- rhombohedral MgSc4ZnO8 in R3m, rhombohedral, In replacing Zn, 1-in-4 replacement: r2SCAN+rVV10 substitution energy E_sub 1.65 eV
- rhombohedral SrBi2SnO6 in R3, rhombohedral: HSE06 computed largest energy gap near the Fermi level 4.060 eV, computed energy gap between occupied and unoccupied states 4.060 eV
- hexagonal CaCuAs in P-6m2, hexagonal, (11-20) slab, film thickness 8.1 Å: mBEEF E_vac − E_VBM 3.73 eV
- orthorhombic Hf4Zr3Ti in Pmn21, orthorhombic, Y replacing Zr (site 1 of 2), 1-in-12 replacement: PBEsol substitution energy E_sub 0.43 eV
- monoclinic Hf2SnGeO8 in Pm, monoclinic, Ga replacing Sn, 1-in-4 replacement: r2SCAN+D3(BJ)-ATM substitution energy E_sub 1.70 eV
- monoclinic Fe2SN3 in Pm, monoclinic: r2SCAN (remark: doubtful: the cell isn't fully relaxed) volume 9.2 A^3/atom
- orthorhombic La2Co5B4 in Fmmm, orthorhombic: HSE06 density of states within about 0.4 eV of the Fermi energy 0.257 states/eV per atom
- tetragonal Ga3Al2N2P3 in I-4m2, tetragonal, (1 0 0) slab, film thickness 5.4 Å: r2SCAN+D3(BJ) (remark: doubtful: the gap is so narrow that the bands may be crossed or inverted) computed band-gap energy 0.06 eV
- monoclinic Sc4N2Se3 in C2/m, monoclinic, (0 1 0) slab, film thickness 3.7 Å: r2SCAN+SOC (remark: doubtful: it includes the strain energy of another functional's geometry) surface energy σ 0.79 J m-2
- hexagonal Fe3In in P63/mmc, hexagonal, neutral antisite Fe on the In sublattice, simulation box of 24 atoms: r2SCAN density of states within about 0.4 eV of the Fermi energy 0.624 states/eV per atom, spin polarisation in the vicinity of the Fermi level -49.01 %, net spin magnetic moment per cell 51.6 μ_B, maximum atom-resolved spin moment 3.053 μ_B
- orthorhombic PbCd3Se2Te2 in Amm2, orthorhombic, (0 1 0) slab, film thickness 5.0 Å: HSE06 E_vac − E_VBM 5.47 eV
- tetragonal diiron silicide in P4/mmm, tetragonal: r2SCAN (remark: doubtful: it includes the strain energy of another functional's geometry) E_form -0.15 eV per atom; vs experimental value: Fe2Si (phase not stated): formation enthalpy -77.9 kJ/mol
- orthorhombic Y3Ir in Pnma, orthorhombic, (0 1 0) slab, film thickness 13.8 Å: HSE06 computed band-gap energy 0.00 eV; vs experimental value: bulk Y3Ir (Pnma): band gap 0 eV (metallic, no gap)
- monoclinic neptunium disilicide in C2/c, monoclinic, Ta replacing Np, 1-in-8 replacement: PBEsol a 5.416 Å, length of lattice vector b 5.411 Å, unit-cell parameter c 7.527 Å, average nearest-neighbor distance at the 12-coordinate dopant site 2.928 Å, lattice volume change on a per-atom basis -2.378 %
- tetragonal LaCu2 in I41/amd, tetragonal, (1 1 0) slab, film thickness 12.7 Å: r2SCAN vacuum work function 3.10 eV
- CoCu in R-3m, (11-20) surface, 3.7 Å film: r2SCAN+rVV10 net magnetic moment μ 0.97 μB/atom
- PbZrF6, (110) film, about 9 Å thick, with H for the outermost F: HSE03 conduction band minimum below the vacuum level 2.74 eV
- LaYIrZn in F-43m, Lu substituting for La, 1 in 8: r2SCAN substitution energy E_sub -0.55 eV
- hexagonal BaPtCu in P-6m2, hexagonal, La replacing Ba, 1-in-8 replacement: PET-OMat-S (machine-learned potential) substitution energy E_sub -0.65 eV
- MgHfAs2 in R3m, (11-20) surface, 7.6 Å film: r2SCAN+SOC (remark: doubtful: it includes the strain energy of another functional's geometry) surface energy σ 0.94 J m-2
- orthorhombic In3Ga5P8 in Amm2, orthorhombic: HISS computed largest energy gap near the Fermi level 2.377 eV, computed energy gap between occupied and unoccupied states 2.377 eV
- cubic HfAuAl in F-43m, cubic, neutral antisite Al on the Au sublattice, 48-atom cell, μi = μi(pure element): WC (remark: doubtful: it includes the strain energy of another functional's geometry) ΔEf 2.70 eV
- monoclinic Na2MgZrSe4 in P2/m, monoclinic, neutral Se monovacancy (next to 1 Mg, 3 Na and 2 Zr), simulation box of 32 atoms: r2SCAN average outward displacement of the defect's nearest neighbors 0.237 Å, largest host-atom relaxation distance 0.450 Å
- In3GaAs2SbP in C2: PBEsol volume 27.5 A^3/atom